Calculated properties

WMo₃S₇Se (space group P3m1, #156), -1% biaxial strain in the (0001) plane; GFN1-xTB (tight binding) (remark: doubtful: it relaxed to a cell whose proportions differ from the given one's by over 8%); electron effective mass: 0.89 m_e
InGaY2N4 (space group P-42m), -1.5% biaxial strain in the (100) plane; DFT-PBE; energy relative to the unstrained cell: 2.579 meV/atom; mean in-plane stress, positive in tension: -1.732 GPa
TaNbP₂ (space group P3m1, #156); DFT-r2SCAN; density: 7.063 g/cm³; mean distance to the nearest neighbour: 2.408 Å; lattice constant a: 3.473 Å; lattice constant c: 7.557 Å; mean distance from the P site to its 4 nearest neighbours: 2.424 Å
Ni₃TlTe₃ (space group P6₃/m, #176); SevenNet-l3i5 (machine-learned potential); lowest optical phonon at the zone centre (negative if imaginary): 14.31 cm⁻¹
Pb₂SSe, 2D slab, -1.5% biaxial strain in its plane; DFT-PBEsol (remark: doubtful); electron affinity: 3.04 eV
TiWAl6 (space group P4/mmm); DFT-PBE; volume: 15.4 Å³/atom
AlB₃N₄ (space group Pm, #6), +5.4% shear strain between [100] and [010]; PET-MAD-S 1.6 (machine-learned potential); energy relative to the unstrained cell: 15.82 meV/atom; shear stress: 12.13 GPa
YNi₂P₂C (space group I4/mmm, #139); DFT-PBE; volume: 13.5 Å³/atom
Ga4TeSe3 (space group P3m1); DFT (LDA); lowest optical phonon at the zone centre (negative if imaginary): 10.26 cm⁻¹
kalsilite (KAlSiO4) (space group P63), -3% biaxial strain in the (11-20) plane, other dimensions held; DFT-PBEsol; energy relative to the unstrained cell: 15.85 meV/atom; mean in-plane stress, positive in tension: -5.824 GPa
Na₂TaNbO₆ (space group Pm, #6); BLYP (remark: doubtful: it includes the strain energy of another functional's geometry); formation energy: -2.77 eV/atom
MnTe (space group Fm-3m, #225); CHGNet 0.3.0 (machine-learned potential); shear modulus (Hill average): 16.78 GPa; Young's modulus (Hill average): 42.82 GPa; elastic constant C11: 83.49 GPa; elastic constant C12: 5.96 GPa; elastic constant C44: 8.82 GPa; Poisson's ratio (Hill average): 0.276 [observed: MnTe (F-43m): Young's modulus 34 GPa (film, nanoindentation on the)]
AgNiAsCl (space group R3m, #160), at 10 GPa; PBE+rVV10L; density of states within about 0.2 eV of the Fermi level: 0.569 states/eV per atom; mean Fermi velocity: 3.169 10⁵ m/s
Ca₃La₃Sn₂ (space group Pmmm, #47), -4.5% biaxial strain in the (001) plane; optB88-vdW; volume: 31.0 Å³/atom
Ga₃Al₃N₅P (space group P3m1, #156); PET-MAD-S 1.6 (machine-learned potential); formation energy: -0.95 eV/atom
Al₃InN₄ (space group Pm-3m, #221), at 6 GPa; PBEsol+D3(BJ); electron effective mass: 0.36 m_e
Pb₂FeNbO₆ (space group P4/mmm, #123), +2.4% biaxial strain in the (001) plane; CHGNet 0.3.0 (machine-learned potential) (remark: not the ground state); volume: 13.6 Å³/atom
AgCuF₄ (space group P2₁/c, #14), +3.6% shear strain between [001] and [010]; DFT (LDA); calculated band gap: 0.00 eV
Hg₂Cd₃S₄Se (space group R3m, #160); Stillinger-Weber (force field); shear modulus (Hill average): 31.91 GPa; Young's modulus (Hill average): 81.50 GPa; elastic constant C11: 105.9 GPa; elastic constant C12: 39.39 GPa; elastic constant C13: 36.65 GPa; elastic constant C33: 111.7 GPa
Zr₅CuSn₃ (space group P6₃/mcm, #193), -1.5% uniaxial strain along [0001]; PET-OMat-S (machine-learned potential); energy relative to the unstrained cell: 2.275 meV/atom; uniaxial stress, positive in tension: -2.583 GPa
Fe₆PtPd (space group P4/mmm, #123), +3.6% shear strain between [100] and [001]; DFT-PBEsol; calculated band gap: 0.00 eV
ZrSi₅C₆ (space group P31m, #157); PET-OMAD-S+D3(BJ) (machine-learned potential); elastic constant C44: 117.7 GPa; Poisson's ratio (Hill average): 0.253; longitudinal speed of sound in a polycrystal: 9.777 km/s; transverse speed of sound in a polycrystal: 5.624 km/s; elastic Debye temperature: 836.9 K
T′-La2PdO4 (space group I4/mmm); DFT-PBEsol; volume: 14.4 Å³/atom [observed: volume 14.82 Å³/atom (diffraction)]
Ge₅SnO₆, 2D slab; HSE06@PBE; calculated smallest direct gap: 3.890 eV
TaWCr₂P₄ (space group Amm2, #38); AM05; density of states within about 0.2 eV of the Fermi level: 0.450 states/eV per atom
HgCl (space group I4₁/amd, #141); DFT-PBEsol (remark: doubtful); density of states within about 0.2 eV of the Fermi level: 0.390 states/eV per atom
Fe₂GaO₄ (space group Imma, #74), +0.5% biaxial strain in the (100) plane; WC (remark: doubtful); density of states within about 0.4 eV of the Fermi level: 0.509 states/eV per atom; spin polarisation near the Fermi level: 3.78 %
YSc₇N₈ (space group P2/m, #10); DFT-PBEsol; shortest distance from Y to its first shell of neighbours: 2.322 Å; longest distance from Y to its first shell of neighbours: 2.329 Å
51R-SiC (space group R3m); DFT-r2SCAN; volume: 10.3 Å³/atom [observed: volume 10.34 Å³/atom (51-layer polytype, diffraction)]
Pb₂Bi (space group P6₃/mmc, #194); DFT-PBEsol; density: 11.33 g/cm³; mean distance to the nearest neighbour: 3.277 Å; lattice constant a: 5.621 Å; lattice constant c: 6.678 Å; mean distance from the Pb site to its first shell of neighbours: 3.552 Å
GeSi5N8 (space group Pm), +2.4% biaxial strain in the (010) plane; DFT (LDA); longest distance from Ge to its first shell of neighbours: 1.854 Å; strain normal to the (010) plane: -0.913 %
HfTaGe₂Si₂ (space group C2, #5); DFT-PBE; density: 9.566 g/cm³; mean distance to the nearest neighbour: 2.638 Å; lattice constant a: 5.046 Å; lattice constant b: 8.668 Å; lattice constant c: 5.114 Å; β of the conventional cell: 119.5 °